GGA-PBE predicts that an atomically thin sheet of SSb2Te2 has a calculated bandgap of 0.8 eV.

GGA-PBEsol predicts that CoGeMgO4 in Imma, no. 74 has a calculated bandgap of 0.6 eV.

PET-OMat-S (machine-learned potential) gives AlAsInP in R3m, no. 160 an atomic volume of 25 A^3/atom.

PET-MAD-S 1.6 (machine-learned potential) gives Cu2NCl in C2 a min. optical phonon freq. at Γ (imag. as negative) of 61.43 cm^-1.

MACE-MPA-0+D3(BJ) (machine-learned potential) gives AlInO3 in R3m, no. 160 a ΔE_f of -2.3 eV/atom.

GGA-PBEsol predicts that Au2Hf in I4/mmm, no. 139 has a DOS near E_F (about ±0.2 eV) of 0.479 states/eV per atom, an average v_F of 3.038 10⁵ m/s, a direction-averaged Drude plasma frequency of 2.954 eV, an in-plane Drude plasma frequency of 3.092 eV, an intraband plasma energy for polarisation parallel to the c axis of 2.657 eV and a (ρλ)_avg over directions of 22.16 10⁻¹⁶ Ω m².

GLLB-SC predicts that BaBi4Mg4Sr in P-3m1, no. 164 (+2.4% uniaxial deformation along [1-100]) has a conduction-band effective mass of 0.07 m0.

MACE-MPA-0 (machine-learned potential) gives scandium aluminate in R3c, no. 161 a min. optical phonon freq. at Γ (imag. as negative) of 224.8 cm^-1.

PBEsol+D3(BJ) predicts that AlBaHSi in P3m1, no. 156 (ε_biax = +3% in the (10-10) plane) (remark: without LO-TO splitting) has a highest phonon wavenumber at q = 0 (without LO–TO splitting) of 1251 cm^-1.

GGA-PBE gives SrPbSn2O6 in P4/mmm (remark: doubtful: it includes the strain energy of another functional's geometry) a ΔE_f of -1.8 eV/atom.

HSE06 hybrid DFT predicts that 2H-silicon carbide in P6_3mc, no. 186 (starting from the wurtzite structure) has a calculated bandgap of 3.2 eV. Experiment gives it a band gap of 3.33 eV (optical).

MACE-MPA-0+D3(BJ) (machine-learned potential) gives GaInSSe in P3m1, no. 156 (ε_biax = +2.4% in the (0001) plane) an atomic volume of 27 A^3/atom.

WC predicts that Co2Cu2Al in Imm2 (-1% uniaxial strain along [100]) has a DOS near E_F (about ±0.2 eV) of 0.662 states/eV per atom, a spin polarization P close to the Fermi level of -36.52 % and a maximum local spin moment of 1.485 Bohr magnetons.

HSE06@PBE predicts that strontium hafnate in Imma, no. 74 (uniaxial strain ∥ [100]: +1%, transverse dimensions constant) has a calculated bandgap of 5.8 eV. In the lab, unstrained SrHfO3 (cubic perovskite, Pm-3m) shows a band gap of 6.1 eV.

RPBE gives AuCo2Ge4Pd in Pm, no. 6 a DOS near E_F (about ±0.2 eV) of 0.450 states/eV per atom.

WC predicts that AuCu3-type YSn3 in Pm-3m (remark: without LO-TO splitting) has a highest phonon wavenumber at q = 0 (without LO–TO splitting) of 150 cm^-1.

DFT-LDA gives ZrSi in Cmmm a min. optical phonon freq. at Γ (imag. as negative) of 110.8 cm^-1.

r2SCAN meta-GGA gives HfLa2N2Se2 in P-6m2, no. 187 an atomic volume of 21 A^3/atom.

GGA-PBEsol gives Hf2O8TiZr in C222, no. 21 (remark: without LO-TO splitting) a highest phonon wavenumber at q = 0 (without LO–TO splitting) of 823 cm^-1.

SCAN gives Al3CrO6 in R3, no. 146 (at 3 GPa) a magnetization M of 0.3 μ_B/atom.

r²SCAN+rVV10 gives HfGeTa2O8 in Pmm2 a ΔE_f of -2.7 eV/atom.

vdW-DF gives Sr2CuO4 in I4/mmm (-3% uniaxial strain along [001]) a strain energy per atom of 6.622 meV atom⁻¹ and a uniaxial stress (tension positive) of -5.168 GPa.

PBE+D3(BJ) gives MoNbS8W2 in Imm2, no. 44 (-3% uniaxial deformation along [001]) (remark: doubtful: the average over energy may be far from the value at the Fermi level itself, and can even change the other way) a DOS near E_F (about ±0.4 eV) of 0.249 states/eV per atom.

HSE06@PBE predicts that CdHgS2 in P-4m2, no. 115 (sheared by +2.25% between the [110] and [001] axes) has a calculated direct band gap of 1.153 eV.